Crystal	Space group	Case	Theory	Remark	Result	observed
Ag2CdSiS4	Pmn21	Pd substituting for Cd, 1 in 4	PBEsol	-	calculated widest band gap in the vicinity of the Fermi level 0.810 eV; calculated E_LUMO − E_HOMO 0.052 eV	undoped Ag2CdSiS4 (Pmn21): band gap = 2.56 eV (powder, diffuse reflectance)
Ga3AlAs2Sb2	Pm	In incorporated on the Ga sublattice (InGa) (site 3 of 3), 1 in 12	HSE06	-	calculated widest band gap in the vicinity of the Fermi level 0.309 eV; calculated E_LUMO − E_HOMO 0.309 eV	-
davemaoite (monocalcium silicate)	Pm-3m	-	GW (G0W0@r²SCAN)	-	calculated widest band gap in the vicinity of the Fermi level 6.511 eV; calculated E_LUMO − E_HOMO 6.511 eV	-
Mg3Zn3S2Te4	Cm	neutral Te-on-Zn antisite (site 2 of 3), 36-atom cell	HSE06	-	calculated widest band gap in the vicinity of the Fermi level 1.617 eV; calculated E_LUMO − E_HOMO 1.617 eV	-
inverse spinel magnesium indate	Imma	Ge incorporated on the In sublattice (GeIn) (6-fold site), 1 in 8	PBEsol	-	calculated widest band gap in the vicinity of the Fermi level 1.262 eV; calculated E_LUMO − E_HOMO 0.000 eV	-
Ba3Y4O9	R3	Pb incorporated on the Y sublattice (PbY) (site 2 of 4), 1 in 8	PBEsol	-	calculated widest band gap in the vicinity of the Fermi level 2.159 eV; calculated E_LUMO − E_HOMO 0.000 eV	undoped Ba3Y4O9 (R3): band gap = 5.59 eV (powder, diffuse reflectance)
La2NiZnO6	C2/m	neutral Ni vacancy (VNi), 40-atom cell	r2SCAN	doubtful: the moment doesn't fit the electron count, so bands are partly filled on this k-mesh	calculated widest band gap in the vicinity of the Fermi level 0.593 eV; calculated E_LUMO − E_HOMO 0.000 eV	-
CrAsTe	P213	-	HSE06	-	calculated widest band gap in the vicinity of the Fermi level 1.019 eV; calculated E_LUMO − E_HOMO 1.019 eV; largest on-site spin moment 3.262 μB	-
Fr2LiInCl6	Fm-3m	neutral Li vacancy (VLi), 40-atom cell	HSE06	-	calculated widest band gap in the vicinity of the Fermi level 4.352 eV; calculated E_LUMO − E_HOMO 0.000 eV; largest on-site spin moment 0.055 μB	-
kesterite-type copper zinc tin sulphide	-	Ca incorporated on the Sn sublattice (CaSn), 1 in 4	LDA	-	calculated widest band gap in the vicinity of the Fermi level 0.395 eV; calculated E_LUMO − E_HOMO 0.000 eV	-
SrCaPI	R3m	Br incorporated on the I sublattice (BrI), 25% Br	HSE06	-	calculated widest band gap in the vicinity of the Fermi level 2.402 eV; calculated E_LUMO − E_HOMO 2.402 eV	-
CaAl2O4	P21/m	H substituting for O (site 3 of 4), 1 in 16	RS-DDH	-	calculated widest band gap in the vicinity of the Fermi level 5.584 eV; calculated E_LUMO − E_HOMO 2.406 eV; total spin moment per cell 1 μB; largest on-site spin moment 0.080 μB	-
BaH2I2O7	C2/c	As substituting for O (site 4 of 4), 1 in 14	DD-RSH-CAM	doubtful	calculated widest band gap in the vicinity of the Fermi level 2.931 eV	-
HfNH	F-43m	As incorporated on the N sublattice (AsN), 5% As	HSE06	-	calculated widest band gap in the vicinity of the Fermi level 2.362 eV; calculated E_LUMO − E_HOMO 2.362 eV	-
Ba2ZnS3	Pnma	neutral S vacancy (site 2 of 3), 48-atom cell	AM05	-	calculated widest band gap in the vicinity of the Fermi level 1.078 eV; calculated E_LUMO − E_HOMO 0.156 eV	undoped Ba2ZnS3 (Pnma): band gap = 3.18 eV (powder, optical absorption spectrum)
calcium titanate-type magnesium aluminium oxide	-	Mn incorporated on the Mg sublattice (MnMg), 1 in 6	PBEsol	-	calculated widest band gap in the vicinity of the Fermi level 2.055 eV; calculated E_LUMO − E_HOMO 2.055 eV	-